Simulation summary

| Formula | Space group | System | Method | Remark | Cell volume per atom [Å³ per atom] | measured |
|---|---|---|---|---|---|---|
| MoWSi2C4 | P3m1 | 1 + 1 superlattice | LDA | - | 11.3 | - |
| Ta4Si3Ge | Pmmm | - | GGA-PBE | - | 16.1 | - |
| InMnO3 | P6_3/mmc | - | MACE-MPA-0 (machine-learned potential) | not the ground state | 12.2 | - |
| BaSrPt2As2 | P-3m1 | (1+1) SL | LDA | - | 23.8 | - |
| Nb2CN | P-6m2 | (2+2) SL | r²SCAN | - | 11.2 | - |
| Mg2SSe | Pmc21 | - | GGA-PBE | - | 24.9 | - |
| Fe2CoNiB4 | Pm | (1+1) SL | MACE-MPA-0 (machine-learned potential) | - | 7.8 | - |
| Mo2NiAg | Pmm2 | - | GGA-PBE | - | 14.9 | - |
| bcc Fe | Im-3m | - | GGA-PBE | - | 11.3 | volume = 11.70 Å³/atom (8 K, diffraction) |
| FeNiGe | P63/mmc | - | optB86b-vdW | - | 12.0 | - |
| Sc2AlN3 | I4/mmm | - | SevenNet-0 (machine-learned potential) | - | 10.6 | - |
| EuCd2SbAs | P-3m1 | (2+2) SL | GGA-PBE | - | 27.9 | - |
| Ga4PAsBiSb | Cm | 2 + 2 superlattice | LDA | - | 25.3 | - |
| NaLiSe2 | P3m1 | - | r²SCAN | - | 22.6 | - |
| AlInGa2SbAs3 | R3m | 1 + 1 superlattice | SevenNet-0+D3(BJ) (machine-learned potential) | - | 25.4 | - |
| BaCaAl4Pb2Si2 | P3m1 | 1 + 1 superlattice | GGA-PBE | - | 26.2 | - |